Calculated properties

Within LDA, a nanosheet of titanium dibromide (remark: doubtful: the gap is so narrow that the bands may be inverted) is found to have a hole effective mass m_h* harmonically averaged over directions of 1.751 m0.

SnGe2N4 [#74] (+1.5% biaxial strain in the (001) plane, other dimensions held) was studied in PET-MAD-S 1.6 (machine-learned potential), where its strain energy per atom equals 7.132 meV atom⁻¹ and its mean in-plane normal stress in the tension-positive convention equals 6.677 GPa.

Within r²SCAN, a nanosheet of lead monoxide is found to have an enthalpy of formation of -1.31 eV/atom.

Within PET-MAD-S 1.6 (machine-learned potential), potassium yttrium tetrafluoride [#166] (remark: without LO-TO splitting) is found to have a highest-frequency Γ mode without LO–TO splitting of 453 cm⁻¹.

Within rigid-ion Morse (force field), TiZrZn2O6 [#12] (+2% biaxial strain in the (001) plane) is found to have a cell volume per atom of 12.7 Å³/atom.

Within LDA, InAlY2N4 [#8] is found to have a cell volume per atom of 12.4 Å³/atom.

CoBaF4 [#36] was studied in r²SCAN, where its maximum spin magnetic moment on a single atom equals 2.740 Bohr magnetons. As measured, CoBaF4 (Cmc21) has an ordered moment of 3.4 μB (for Co, 4.7 K).

Cd3Hg3S4Se2 [Cm] was studied in SevenNet-0 (machine-learned potential), where its cell volume per atom equals 27.9 Å³/atom.

Ga2TeSe [P-3m1] (-3.6% uniaxial strain along [0001]) was studied in MACE-MPA-0+D3(BJ) (machine-learned potential), where its minimum optical phonon frequency ω_min at the Γ point (imaginary modes negative) equals 22.68 cm⁻¹.

Within GGA-PBEsol, zinc blende manganese mononitride [#216] (-1% biaxial strain in the (110) plane) is found to have a theoretical density of 6.179 g cm⁻³, an average nearest-neighbor distance ⟨d_NN⟩ of 1.816 Å, a minimum first-shell distance around N of 1.816 Å, a distance from nitrogen to the furthest atom in its first coordination sphere of 1.823 Å and a strain component in the direction normal to (110) of 1.609 %.

Within GGA-PBEsol, Li3InO2 [#67] is found to have an enthalpy of formation of -1.29 eV/atom.

Within r²SCAN, CuCoNb6 [#200] (+1.6% uniaxial strain along [001]) is found to have a theoretical density of 8.556 g cm⁻³, an average nearest-neighbor distance ⟨d_NN⟩ of 2.592 Å, a minimum first-shell distance around Nb of 2.494 Å, a distance from niobium to the furthest atom in its first coordination sphere of 3.139 Å and a mean transverse strain ε_trans of -0.339 %.

GaB2N2Sb [Cm] (at 2 GPa) was studied in r²SCAN, where its density of states within about 0.2 eV of the Fermi energy equals 0.260 states/eV per atom.

ordered PtSn0.5Si0.5 [#31] (-1% biaxial strain in the (001) plane) was studied in r²SCAN, where its distance from platinum to the furthest atom in its first coordination sphere equals 2.989 Å and its strain component in the direction normal to (001) equals 0.984 %.

platinum monosulfide [#84] was studied in HSE, where its computed E_g (direct) equals 1.288 eV. Measurements on PtS (tetragonal, B17, P42/mmc) find an optical gap of 0.8 eV (polycrystal).

Within LDA, IrNi5MoW [#38] (on the lattice of WMoRu5Ir) is found to have a density of states within about 0.2 eV of the Fermi energy of 1.028 states/eV per atom.

Within PBE+D3(BJ), PtSnS4 [#156] is found to have a hole effective mass m_h* harmonically averaged over directions of 1.071 m0, an arithmetic mean of the Voigt and Reuss shear moduli of 26.83 GPa, a modulus of elasticity (Hill average) of 66.86 GPa, a C11 of 157.5 GPa, a C12 of 46.13 GPa and a C13 of 18.06 GPa.

A nanosheet of ordered Hg0.5Zn0.5Cl2 was studied in HSE, where its computed E_g (direct) equals 3.798 eV.

Within GFN1-xTB (tight binding), elemental silver [#139] is found to have a cell volume per atom of 19.1 Å³/atom. As measured, Ag (Fm-3m) has a volume of 17.06 Å³/atom (diffraction).

PbFe2HfO6 [R3] was studied in HSE03, where its computed E_g (direct) equals 2.545 eV and its maximum spin magnetic moment on a single atom equals 4.139 Bohr magnetons.

Cr2WTiC2 [#99] (+0.75% uniaxial strain along [110]) was studied in GGA-PBEsol, where its lattice constant a equals 3.031 Å, its lattice constant c equals 6.991 Å, its theoretical density equals 9.299 g cm⁻³, its average nearest-neighbor distance ⟨d_NN⟩ equals 1.977 Å, its minimum first-shell distance around W equals 2.095 Å and its distance from tungsten to the furthest atom in its first coordination sphere equals 2.152 Å.

Zn2PI [P-6m2] (at 0.5 GPa) was studied in GGA-PBEsol, where its density of states at the Fermi level equals 0.186 states/eV per atom and its mean Fermi velocity ⟨v_F⟩ equals 5.554 10⁵ m/s.

Within GGA-PBE, Al2InP3 [#156] (at 2 GPa) is found to have a cell volume per atom of 22.0 Å³/atom.

Within r²SCAN, polar orthorhombic zirconium oxide (-1.2% uniaxial strain along [100]) is found to have a strain energy per atom of 1.658 meV atom⁻¹ and a uniaxial normal stress (compression negative) of -3.739 GPa.